{"formula": "tetragonal Ca2CrO4", "sg": "No. 139", "case": "spins alternating (110) planes", "xc": "PBEsol", "magnetic moment [μB per atom]": 0.00}
{"formula": "cubic TiMnCo4", "sg": "No. 216", "xc": "LDA", "magnetic moment [μB per atom]": 1.14}
{"formula": "tetragonal Mn4Fe4Pt", "sg": "No. 139", "xc": "MS-PBEl", "magnetic moment [μB per atom]": 1.49}
{"formula": "tetragonal Rb2FeF5", "sg": "No. 123", "case": "+3% uniaxial strain along [001], other dimensions held", "xc": "r2SCAN", "magnetic moment [μB per atom]": 0.00}
{"formula": "MoCo4Cu", "sg": "I422", "xc": "PBEsol", "magnetic moment [μB per atom]": 0.41}
{"formula": "NbCo8", "sg": "I4/mmm", "xc": "PBEsol", "magnetic moment [μB per atom]": 1.14}
{"formula": "Ba2UCrO6", "sg": "P4/mmm", "case": "P4/mmm order with 33% unlike pairs", "xc": "PBEsol+SOC", "magnetic moment [μB per atom]": 0.38}
{"formula": "tetragonal Ti2Cu3", "sg": "No. 139", "xc": "PBEsol", "magnetic moment [μB per atom]": 0.15}
{"formula": "rhodochrosite (MnCO3)", "sg": "R-3c", "case": "+1% uniaxial strain along [0001]", "xc": "r2SCAN", "magnetic moment [μB per atom]": 0.00}
{"formula": "RuNi2Pt2Pd", "sg": "I-4m2", "xc": "PBEsol", "remark": "doubtful", "magnetic moment [μB per atom]": 0.13}
{"formula": "triclinic C30H16N9", "sg": "No. 2", "case": "at 2 GPa", "xc": "r2SCAN", "magnetic moment [μB per atom]": 0.02}
{"formula": "B2 PuTe", "xc": "vdW-DF-cx+SOC", "magnetic moment [μB per atom]": 2.77}
{"formula": "orthorhombic Tl2MnFCl3", "sg": "No. 71", "xc": "r²SCAN+rVV10", "remark": "not the ground state", "magnetic moment [μB per atom]": 0.71}
{"formula": "Cs4IrS4", "sg": "C2/m", "case": "+1.5% uniaxial strain along [100]", "xc": "HSE06", "remark": "not the ground state", "magnetic moment [μB per atom]": 0.33}
{"formula": "MnOs3Al2", "sg": "Cmmm", "case": "at 8 GPa", "xc": "r2SCAN", "magnetic moment [μB per atom]": 0.39}
{"formula": "monoclinic Na2PdNiO4", "sg": "No. 10", "case": "spins parallel", "xc": "HSE06", "magnetic moment [μB per atom]": 0.25}
{"formula": "NiO", "sg": "Fm-3m", "case": "spins ferromagnetic", "xc": "PBEsol", "magnetic moment [μB per atom]": 0.62}
{"formula": "tetragonal Co2MnGa", "sg": "No. 123", "case": "started as P4/mmm (form 1)", "xc": "LDA", "magnetic moment [μB per atom]": 1.04, "measured": "Co2MnGa (L21 full Heusler (Cu2MnAl type), Fm-3m): saturation moment per atom 1.012 μB (magnetometry)"}
{"formula": "cubic NbCu3", "sg": "No. 221", "xc": "MGGAC", "remark": "doubtful", "magnetic moment [μB per atom]": 0.00}
{"formula": "Fe4CoIn2", "sg": "R-3m", "case": "+1.5% uniaxial strain along [0001]", "xc": "r2SCAN", "magnetic moment [μB per atom]": 1.63}